Computed values

Q: What does DFT-PBE give for CoCu₂ (I4/mmm)?
A: The density of electronic states g(E) within roughly 0.2 eV on either side of the Fermi level is 0.798 states/eV per atom, the mean Fermi velocity ⟨vF⟩ is 3.660 10⁵ m/s, the spin polarisation of the electronic states near the Fermi level is -62.34 % and the maximum local spin moment is 1.673 μB.

Task: estimate the PET-MAD-S 1.6 (machine-learned potential) result for NaLiBr₂ (P4/mmm).
Answer: mean atomic volume 23.7 Å³ per atom

Q: What does rev-vdW-DF2 give for Mn₂SbP₂ (P6₃/mmc)?
A: The unit-cell edge length a is 3.191 Å, the c-axis length is 17.66 Å, the mass density is 6.261 g/cm^3 and the nearest-neighbor distance averaged over all atoms is 2.371 Å.

Q: What does LAK give for Sn (P4/nmm) (uniaxial [001] strain of +2%, laterally clamped)?
A: The density of electronic states g(E) within roughly 0.4 eV on either side of the Fermi level is 0.592 states/eV per atom, the highest Γ-point phonon frequency of the simulation cell is 94.57 1/cm and the uniaxial stress (tension positive) is 1.796 GPa.

Q: What does DFT-PBEsol give for BaSnN2C2S2Cl2 (Pm) (+1.6% biaxial strain in the (001) plane, other dimensions held)?
A: The energy difference ΔE with respect to the unstrained lattice is 1.967 meV per atom and the average in-plane stress (tensile positive) is 1.025 GPa.

Q: What does DFT (LDA) give for FeCo₃S₈ (R3̄) (under biaxial strain of +2% in the (0001) plane, other dimensions fixed)?
A: The density of electronic states g(E) within roughly 0.4 eV on either side of the Fermi level is 0.524 states/eV per atom, the spin polarisation of the electronic states near the Fermi level is 36.62 % and the maximum local spin moment is 0.790 μB.

Task: estimate the PET-OMat-S (machine-learned potential) result for Ba₄As₃ (I4̄3d) (-4.5% strain applied along the [001] axis).
Answer: energy difference ΔE with respect to the unstrained lattice 12.53 meV per atom and uniaxial stress (tension positive) -2.550 GPa

Task: estimate the DFT-PBE result for Ba₂ZrSnO₆ (P4/mmm).
Answer: bulk modulus K 142 GPa

Task: estimate the DFT (r2SCAN) result for CaCuP (P6₃/mmc) ((0001) in-plane biaxial strain of -0.75%).
Answer: relative change in the (0001) interplanar spacing 0.567 %

Task: estimate the PBE+D3(BJ) result for Al₂SeS (P6̄m2) ((0001) in-plane biaxial strain of +0.75%).
Answer: lowest zone-centre optic mode frequency (negative when imaginary) 25.45 1/cm and orientationally averaged electronic relative permittivity εr,∞ 6.363

Q: What does PBE+D4 give for a sheet of Bi2Te2S?
A: The ionization potential is 5.38 eV.

Task: estimate the HSE06@PBE result for KCl (under 2 GPa pressure).
Answer: calculated electronic band gap 6.78 eV
When KCl (rock salt, Fm-3m) at ambient pressure is measured, the band gap is 8.7 eV (mostly low-temperature values).

Task: estimate the DFT-PBEsol result for CdPbP2 (R3m).
Answer: E_form 0.14 eV per atom

Task: estimate the DFT (LDA) result for ZrCo₆Ge₆ (P6/mmm) (under biaxial strain of +3% in the (0001) plane, other dimensions fixed).
Answer: calculated electronic band gap 0.00 eV

Q: What does DFT-PBE give for Sc₂AlGaN₄ (Pmmm) (remark: doubtful: it includes the strain energy of another functional's geometry)?
A: The E_form is -1.12 eV per atom.

Q: What does PET-MAD-S 1.6 (machine-learned potential) give for SnGePb₄ (P3m1)?
A: The Hill shear modulus is 14.49 GPa, the Young's modulus (Voigt–Reuss–Hill average) is 38.51 GPa, the c11 is 60.24 GPa, the c12 is 28.54 GPa, the c13 is 24.39 GPa and the c33 is 63.13 GPa.

Q: What does DFT (r2SCAN) give for TaSTe (F-43m)?
A: The mean atomic volume is 24.8 Å³ per atom.

Task: estimate the DFT-PBEsol result for CsLiTa₂O₆ (Fm3̄m).
Answer: bulk modulus K 201 GPa

Q: What does PW91 give for TiTa2NbN4 (P2/m)?
A: The density of electronic states g(E) within roughly 0.2 eV on either side of the Fermi level is 0.434 states/eV per atom.

Task: estimate the PBE+D3(BJ) result for ZrTiS4 (P-3m1) (+1% biaxial strain in the (0001) plane).
Answer: relative change in the (0001) interplanar spacing -0.373 %

Task: estimate the PET-OMAD-S+D3(BJ) (machine-learned potential) result for Ga2TeSe (R3m) (-1.2% biaxial strain in the (0001) plane).
Answer: energy difference ΔE with respect to the unstrained lattice 2.218 meV per atom and average in-plane stress (tensile positive) -1.207 GPa

Q: What does DFT (LDA) give for InGaP₂ (Cm) (+1.5% strain applied along the [100] axis)?
A: The calculated Eg (direct) is 0.465 eV.
In the lab, unstrained InGaP2 (alloy, F-43m) shows a band gap of 1.9 eV (295 K).

Q: What does DFT (r2SCAN) give for L12 YIn₃ (remark: doubtful)?
A: The density of electronic states g(E) within roughly 0.2 eV on either side of the Fermi level is 0.453 states/eV per atom and the mean Fermi velocity ⟨vF⟩ is 6.801 10⁵ m/s.

Task: estimate the DFT-PBE result for BeCd₂S₂Se (P3m1).
Answer: mass density 4.518 g/cm^3, nearest-neighbor distance averaged over all atoms 2.354 Å, unit-cell edge length a 4.006 Å, c-axis length 9.968 Å and mean bond length between the Be site and its 4 nearest neighbours 2.321 Å